tetragonal AgIn₂ in I4/mmm was studied in WC, where its density of states within about 0.2 eV of the Fermi level equals 0.435 states/eV per atom and its mean Fermi velocity equals 11.46 10⁵ m/s.

cubic Pt₃Ge in Pm3̄m (in the unit cell of Pt₃Sn) was studied in WC, where its density of states within about 0.2 eV of the Fermi level equals 0.430 states/eV per atom and its mean Fermi velocity equals 2.909 10⁵ m/s.

fcc Au (pressure: 4 GPa) was studied in PBEsol, where its density of states within about 0.2 eV of the Fermi level equals 0.280 states/eV per atom, its mean Fermi velocity equals 13.45 10⁵ m/s, its Drude plasma energy (mean over directions) equals 9.032 eV and its resistivity times mean free path, ρλ (mean over directions) equals 8.244 10⁻¹⁶ Ω m². Experiment gives Au (Fm-3m) at ambient pressure a plasma energy of 9 eV (Drude, interband term separate).

Within r2SCAN, trigonal NbMoN₂ in P3̄m1 (pressure: 15 GPa) is found to have a density of states within about 0.2 eV of the Fermi level of 0.349 states/eV per atom.

cubic GaSb in Pm3̄m was studied in PBEsol, where its density of states within about 0.2 eV of the Fermi level equals 0.525 states/eV per atom and its mean Fermi velocity equals 12.69 10⁵ m/s.

Within r2SCAN, orthorhombic La₃Sc in Imm2 (remark: doubtful: the average over energy may be far from the value at the Fermi level itself, and can even change the other way) is found to have a density of states within about 0.2 eV of the Fermi level of 1.639 states/eV per atom.

Within PBEsol, rhombohedral CoNiSi₄ in R3̄m (+1.5% strain applied along the [0001] axis) is found to have a density of states within about 0.2 eV of the Fermi level of 0.182 states/eV per atom, an energy relative to the unstrained cell of 2.497 meV/atom and a uniaxial stress, positive in tension of 4.234 GPa.

Within PBEsol+SOC, hexagonal WC is found to have a density of states within about 0.2 eV of the Fermi level of 0.156 states/eV per atom and a mean Fermi velocity of 4.730 10⁵ m/s.

tetragonal CoNiSi₂ in P4mm was studied in LDA (VWN), where its density of states within about 0.2 eV of the Fermi level equals 0.459 states/eV per atom and its mean Fermi velocity equals 3.422 10⁵ m/s.

Within PBE, hexagonal BaAu₅ in P6/mmm is found to have a density of states within about 0.2 eV of the Fermi level of 0.491 states/eV per atom.

Within GFN1-xTB (tight binding), hexagonal TiWS₂Se₂ in P6̄m2 is found to have a density of states within about 0.2 eV of the Fermi level of 0.567 states/eV per atom, a shear modulus (Hill average) of 20.88 GPa, a Young's modulus (Hill average) of 55.96 GPa, an elastic constant C11 of 155.6 GPa, an elastic constant C12 of 36.70 GPa and an elastic constant C13 of 15.82 GPa.

Within LDA (VWN), cubic Ta₄C in Pm3̄m is found to have a density of states within about 0.2 eV of the Fermi level of 0.846 states/eV per atom.

Within r2SCAN, cubic Au₃Zn in Pm3̄m is found to have a density of states within about 0.2 eV of the Fermi level of 0.302 states/eV per atom and a mean Fermi velocity of 10.65 10⁵ m/s.

hexagonal AuPd₄In₃ in P6̄m2 (pressure: 5 GPa) was studied in r2SCAN, where its density of states within about 0.2 eV of the Fermi level equals 0.573 states/eV per atom.

L12 MnPd3 in Pm-3m was studied in PBEsol, where its density of states within about 0.2 eV of the Fermi level equals 0.988 states/eV per atom, its mean Fermi velocity equals 3.214 10⁵ m/s, its spin polarisation near the Fermi level equals -10.48 % and its largest spin moment on one atom equals 3.877 μB. As measured, MnPd3 (I4/mmm) has an ordered moment of 4 μB (powder, for Mn, neutron diffraction).

hexagonal ZrMoN₂ in P6̄m2 (pressure: 10 GPa) was studied in r2SCAN, where its density of states within about 0.2 eV of the Fermi level equals 0.464 states/eV per atom and its mean Fermi velocity equals 2.766 10⁵ m/s.